According to r2SCAN meta-GGA, Ti6FeCo5 in Cmmm, no. 65 has a calculated band gap Eg of 0.00 eV.
According to r2SCAN+rVV10, Li2TlYBr6 in R3 has a calculated band gap Eg of 4.03 eV.
At the r2SCAN meta-GGA level, Li2MnPoO6 in Pnn2 shows a calculated band gap Eg of 1.66 eV.
At the HSE06 hybrid DFT level, C-type GaP3O9 shows a calculated band gap Eg of 7.29 eV.
According to r2SCAN meta-GGA, Pd5B2 in C2/c, no. 15 has a calculated band gap Eg of 0.00 eV. Experimentally, it has a band gap of 0 eV (metallic, no gap).
According to HSE06 hybrid DFT, La4O4S3 in Amm2, no. 38 has a calculated band gap Eg of 3.39 eV.
According to HSE06 hybrid DFT, ScNbO4 in I4_1/a, no. 88 has a calculated band gap Eg of 4.95 eV. In experiments on ScNbO4 (monoclinic wolframite-type, P2/c), the band gap is 4.8 eV (powder, UV-vis diffuse reflectance).
According to HSE06 hybrid DFT, RbYCl4 in C2/c, no. 15 has a calculated band gap Eg of 5.93 eV.
According to r2SCAN meta-GGA, BaMg2P2 in I4/mmm, no. 139 has a calculated band gap Eg of 1.06 eV.
According to r2SCAN+rVV10, PbInBrF2 in P2_1/m, no. 11 has a calculated band gap Eg of 2.67 eV.
According to HSE06 hybrid DFT, Ca3NTe in Pm-3m has a calculated band gap Eg of 0.00 eV.
According to HSE06 hybrid DFT, Rb3AgMg2Br9 in P-3m1 has a calculated band gap Eg of 0.00 eV.
At the HSE06 hybrid DFT level, MnN2Br2 in C2/m, no. 12 shows a calculated band gap Eg of 4.67 eV.
According to HSE06 hybrid DFT, RaSiAs2 in I-42d, no. 122 has a calculated band gap Eg of 1.19 eV.
At the HSE06 hybrid DFT level, Sr2AcAlO5 in I4/mcm, no. 140 shows a calculated band gap Eg of 5.73 eV.
At the HSE06 hybrid DFT level, CaCuPuS3 in Cmcm, no. 63 shows a calculated band gap Eg of 1.56 eV.
At the HSE06 hybrid DFT level, Nb3TeICl6 in P3m1, no. 156 shows a calculated band gap Eg of 1.57 eV.
At the HSE06 hybrid DFT level, NaTlCeS3 in P2_1/m, no. 11 shows a calculated band gap Eg of 1.42 eV.
According to r2SCAN meta-GGA, Sr2RhAu in P21/m has a calculated band gap Eg of 0.00 eV.
At the HSE06 hybrid DFT level, Rb3LaU2Se6 in C2/m, no. 12 shows a calculated band gap Eg of 1.05 eV.
According to r2SCAN meta-GGA, Li6AuCd5 in Immm, no. 71 has a calculated band gap Eg of 0.00 eV.
According to r2SCAN meta-GGA, Ba2ZnGa3Sn4 in P-4m2 has a calculated band gap Eg of 0.00 eV.
According to HSE06 hybrid DFT, K3Cm(AsO4)2 in P2_1/m, no. 11 has a calculated band gap Eg of 5.60 eV.
According to r2SCAN meta-GGA, HfRhPdSn in F-43m has a calculated band gap Eg of 0.00 eV.
At the HSE06 hybrid DFT level, CH6CaN2O10Re2 in P-1, no. 2 shows a calculated band gap Eg of 4.79 eV.
At the HSE06 hybrid DFT level, ordered Hg0.8Cd0.2Te in P3m1, no. 156 shows a calculated band gap Eg of 0.18 eV. In experiments on Hg0.8Cd0.2Te (alloy, F-43m), the band gap is 0.16 eV (298 K, optical absorption).
According to HSE06 hybrid DFT, Fe2Se in Cmcm has a calculated band gap Eg of 0.00 eV.
According to HSE06 hybrid DFT, ordered Rb0.5Li0.5NdSe2 in Cmcm, no. 63 (remark: 4f levels left out) has a calculated band gap Eg of 2.17 eV.
At the HSE06 hybrid DFT level, BaMgS2 in Pnma, no. 62 shows a calculated band gap Eg of 3.32 eV.
At the r2SCAN meta-GGA level, Ca6Ni2Au in Immm shows a calculated band gap Eg of 0.00 eV.
At the r2SCAN+U+rVV10 level, LiV2F10·2H2O in P1, no. 1 shows a calculated band gap Eg of 0.31 eV.
According to HSE06 hybrid DFT, La2Bi2Ti3O12 in Fmm2, no. 42 has a calculated band gap Eg of 3.48 eV.